PBE gives a (100)-oriented slab of HfTiSi₂ (film thickness ~7 Å, plane indexed on the ordered lattice, Nb replacing the outermost Ti atoms) an electron work function of 3.92 eV.
PBE gives a (111)-oriented Ni₃Ga surface in Pm-3m, no. 221 (8.3 Å thick film) an electron work function of 4.78 eV.
r2SCAN+D3(BJ) predicts that a 2D sheet of SnGeBi₄Se₈ in Cm, no. 8 (layer count 2) (remark: doubtful) has an electron work function of 5.79 eV.
r²SCAN predicts that a sheet of NbMoS2Se2 in Pm (2 layers) has an electron work function of 5.86 eV.
PBEsol predicts that the (100) surface of Ag2NiSn in P4/nmm (8.4 Å film) has an electron work function of 4.48 eV.
optB88-vdW predicts that a (001)-oriented CrMnAlSb surface in P2₁, no. 4 (5.0 Å thick film) has an electron work function of 4.16 eV.
r2SCAN+rVV10 predicts that a sheet of C in R-3m (4 layers) has an electron work function of 4.29 eV. Measurements on C (graphene) find a work function of 4.56 eV (monolayer, one layer, transferred onto Al2O3/Al foil, KPFM).
PBEsol predicts that the (100) surface of Ti4CN in I-4m2 (8.3 Å film) has an electron work function of 3.55 eV.
LDA predicts that substitutional chlorine on the selenium site (Cl_Se) in a sheet of MoSSe (doped with 25% chlorine) (remark: doubtful) has an electron work function of 4.14 eV.
WC gives a (100)-oriented tungsten diarsenide surface in C2/m, no. 12 (16.0 Å thick film) an electron work function of 4.70 eV.
LDA gives a (10-10)-oriented magnesium stannide surface in P-62m, no. 189 (14.6 Å thick film) an electron work function of 3.76 eV.
PBEsol gives a (110)-oriented NaPtInPb surface in F-43m, no. 216 (9.7 Å thick film) an electron work function of 3.09 eV.
PBE predicts that a (100)-oriented RuFe₂ surface in Fmmm, no. 69 (4.3 Å thick film) has an electron work function of 3.96 eV.
vdW-DF-cx gives a (010)-oriented W₃MoSi₈ surface in Immm, no. 71 (3.9 Å thick film) an electron work function of 4.52 eV.
PBE predicts that the (11-20) surface of LuRuS2 in R-3m (5.8 Å film) has an electron work function of 3.93 eV.
PBEsol gives a (001)-oriented copper surface in Fm-3m, no. 225 (10.9 Å thick film) an electron work function of 4.66 eV. Measurements on it find a work function of 4.6 eV (single crystal, (001) face).
PBE predicts that a (010)-oriented orthorhombic copper germanium selenide surface (11.9 Å thick film) has an electron work function of 4.77 eV.
r²SCAN gives a (100)-oriented IrPtSi₂ surface in Pmn2₁, no. 31 (7.1 Å thick film) an electron work function of 4.95 eV.
PBE+D3(BJ) predicts that a 2D sheet of SnMoS₄ in Cm, no. 8 (layer count 2) has an electron work function of 5.89 eV.
r²SCAN gives substitutional gallium on the germanium site (Ga_Ge) in a sheet of germanium telluride (doped with 5.56% gallium) an electron work function of 4.15 eV.
PBE gives the (001) surface of bcc Fe in Im-3m (21.2 Å film) an electron work function of 3.90 eV. Experiment gives the (001) surface of Fe (Im-3m) a work function of 4.68 eV (bcc, single crystal, (001) face).
PBE predicts that a (100)-oriented PtCu₂ surface in C2/m, no. 12 (11.9 Å thick film) has an electron work function of 4.88 eV.
PBE predicts that a (0001)-oriented TaGeSi surface in P3₂12, no. 153 (13.3 Å thick film) has an electron work function of 4.26 eV.
PBE gives a (10-10) film of SrIn2 (about 9 Å thick, with Mg for the outermost In) an electron work function of 2.93 eV.
PBEsol gives a (110)-oriented body-centered cubic niobium surface (11.7 Å thick film) an electron work function of 4.63 eV. When it is measured, the work function is 4.63 eV ((110) face).
PBEsol gives a neutral O vacancy in a sheet of IrO2 (36-atom cell) (remark: doubtful) an electron work function of 6.34 eV.
PBE gives a (0001)-oriented slab of Ti₃In (about 7 Å thick, with hafnium in place of the outermost indium) an electron work function of 4.25 eV.
PBEsol predicts that a (101)-oriented MoCo surface in P4/mmm, no. 123 (4.3 Å thick film) has an electron work function of 4.95 eV.
vdW-DF-cx gives a (11-20)-oriented CoCu surface in P-6m2, no. 187 (3.7 Å thick film) an electron work function of 4.41 eV.
LDA predicts that a 2D sheet of InBiPCl in R3m, no. 160 (layer count 3) (remark: doubtful) has an electron work function of 5.79 eV.
PBE+D3(BJ) predicts that a sheet of Nb2WMoS8 in Cm (1 layer) has an electron work function of 5.92 eV.
PBEsol gives the (010) surface of W2MoGeSi5 in Cm (4.6 Å film) an electron work function of 4.68 eV.